DFT results

At the r2SCAN level, the (331) surface of cubic IrTaSi [F-43m, #216] (remark: may be polar) shows a surface formation energy of 2.73 J m⁻². According to r2SCAN+rVV10, tetragonal TiThYRbO6 [P4/nmm, #129] has a mean atomic volume of 14.3 Å³/atom. At the HSE06 level, monoclinic Al4Pt2Ir4NbTa5Sb2 [C2, #5] shows a computed band gap of 0.70 eV. According to r2SCAN, hexagonal Al3ScC3 [P6_3/mmc, #194] has a D_calc of 3.32 g/cm3, a formation energy with respect to competing phases of -83 meV per atom and a cohesive energy of 5.87 eV per atom. According to r2SCAN, the (201) surface of BiCu16Ga8Al7Te32 [P-4] has a surface formation energy of 0.40 J m⁻². At the HSE06 level, orthorhombic ZrCu2BaS4 [P222_1, #17] shows a computed band gap of 2.43 eV. According to r2SCAN+rVV10, hexagonal Sr3GeO [P6_3/mmc, #194] has a mean atomic volume of 25.5 Å³/atom. Experimentally, Sr3GeO (Pnma) has a volume of 25.73 Å³/atom (diffraction). According to r2SCAN, DyLuCu2O4 [P-3m1] has a vertical energy spacing from the valence band edge to the next band below of 0.00 eV. At the PBEsol level, monoclinic BeRb2SiTe2Se2 [C2/c, #15] shows a bulk modulus B of 15 GPa. According to r2SCAN+U, monoclinic Cu4BaNaKO8 [P2_1/m, #11] has a bulk modulus B of 57 GPa. According to r2SCAN, the (010) surface of orthorhombic TaCe2C2 [Immm, #71] has a work function φ of 3.10 eV. According to r2SCAN, against HSE06's band edges, Au at an interstitial site in monoclinic ordered Ga0.5Al1.5O3 [Cm, #8] has an EC − ED of 1.30 eV, an acceptor level above the VBM of 4.40 eV and a depth of the deepest CTL from the closest band edge of 1.30 eV. At the HSEsol level, tetragonal Al2Ga3Sc4La6BO24 [I-4, #82] shows a ΔEf of -3.31 eV per atom. According to r2SCAN, Heusler InNi2Mg has a D_calc of 7.45 g/cm3, a cohesive energy of 3.53 eV per atom and a DOS at the Fermi level of 0.572 per eV per atom. At the r2SCAN+rVV10 level, rhombohedral LiNbF6 (lithium hexafluoroniobate) [R-3, #148] shows an elastic shear modulus of 23 GPa and a Young's modulus of 51 GPa. At the an optimally tuned hybrid (PBE-based) level, delafossite CuAlO2 [R-3m] shows a tuned short-range exact-exchange mixing parameter of 25.9 % and a mean-square spread of the Wannier orbital chosen for optimal tuning of 0.92 Å².